DFT results

rhombohedral GaAu3Ca2 (space group R-3m, No. 166); DFT-PBEsol (remark: without LO-TO splitting); ω_max(Γ): 209 1/cm
cubic Zn2AgZr (space group Fm-3m, No. 225); N12; ΔHf: -0.15 eV per atom
monoclinic ZnSb2SeSCl2 (space group Cm, No. 8); DFT-HSE06 (remark: doubtful: it includes the strain energy of another functional's geometry); ΔHf: -0.52 eV per atom
tetragonal PdGaCu2Zr8 (space group P422, No. 89); DFT-r2SCAN; ΔHf: -0.30 eV per atom
orthorhombic CoSc2As (space group Amm2, No. 38); DFT-PBEsol (remark: without LO-TO splitting); ω_max(Γ): 268 1/cm
BaAuLiGe2 (space group I-4m2); SevenNet-0 (machine-learned potential); ΔHf: -0.57 eV per atom
monoclinic GaInSe2Te (space group Cm, No. 8); HSE06+D3(BJ) (remark: doubtful: it includes the strain energy of another functional's geometry); ΔHf: -0.48 eV per atom
α-molybdic anhydride (space group Pnma, No. 62), biaxially strained by +2.4% in the (010) plane; r2SCAN+rVV10; calculated E_gap: 2.64 eV; vs experimental value: unstrained MoO3 (orthorhombic alpha-MoO3, Pnma): band gap 3.2 eV
Co4RhNiAl6 (space group Imm2), -1% uniaxial strain along [001]; DFT-r2SCAN (remark: doubtful); volume per atom: 11.8 Å³/atom
KAlTe2 (space group Immm); DFT-r2SCAN; ΔHf: -0.89 eV per atom
hexagonal tricobalt nitride, spin-polarized, FM; WC; net magnetization: 0.64 μB per atom
rhombohedral Sn4SO7 (space group R3, No. 146); DFT-PBEsol; D_calc: 7.119 g cm⁻³; mean nearest-neighbour (NN) spacing: 2.118 Å; a-axis length: 7.577 Å; c lattice constant: 8.711 Å; average of the 7 shortest interatomic distances from the Sn site: 2.244 Å
cubic hafnium(IV) silicate (HfSiO4) (space group F-43m, No. 216); SCAN+rVV10; calculated E_gap: 5.21 eV; vs experimental value: HfSiO4 (amorphous): band gap 6.0 eV
monoclinic H4FeO2Cl2 (space group C2/m, No. 12), uniaxial strain ∥ [001]: +3%, transverse dimensions constant; DFT-PBEsol; largest atomic spin magnetic moment: 3.544 μB; uniaxial stress σ (positive in tension): 1.352 GPa
tetragonal CdNb2Ti (space group P4_2/mmc, No. 131); PBEsol+DMFT; max. long-lived d moment (PM state): 0.271 μB; highest instantaneous on-site magnetic moment of the d electrons: 1.785 μB; quasiparticle mass renormalization: 1.214
B2 InRh, under uniaxial strain of +1% in the [111] direction; MS-B86bl; DOS near EF (about ±0.2 eV): 0.605 states/eV per atom; average electron speed at the Fermi level: 3.699 10⁵ m/s; elastic strain energy: 0.915 meV/atom; uniaxial stress σ (positive in tension): 1.963 GPa
tetragonal GaAl3Y2N6 (space group P4mm, No. 99), at 5 GPa; DFT-r2SCAN; DOS near EF (about ±0.4 eV): 0.049 states/eV per atom
rock-salt columbium carbide (space group Fm-3m, No. 225), biaxially strained by +0.8% in the (110) plane; SCAN; DOS near EF (about ±0.2 eV): 0.357 states/eV per atom; average electron speed at the Fermi level: 8.288 10⁵ m/s
rhombohedral FeLa2LiO6 (space group R-3, No. 148), under uniaxial strain of +0.75% in the [0001] direction; DFT-PBEsol (remark: not the ground state); net magnetization: 0.30 μB per atom
monoclinic Ba2Ca2Zn2AsPBi2 (space group Cm, No. 8); DFT-PBEsol; volume per atom: 28.5 Å³/atom
orthorhombic PdCo3Fe4B4 (space group Amm2, No. 38); DFT-PBEsol; net magnetization: 0.82 μB per atom
orthorhombic Ba4AsBr5 (space group Immm, No. 71); MACE-MPA-0 (machine-learned potential); volume per atom: 41.3 Å³/atom
Ti3Co5 (space group P4/mmm); vdW-DF-cx; net magnetization: 0.61 μB per atom
cubic Ga4Ni4Ru3FeMn4 (space group P-43m, No. 215), under uniaxial strain of +1.5% in the [111] direction; DFT-r2SCAN (remark: doubtful); net magnetization: 1.03 μB per atom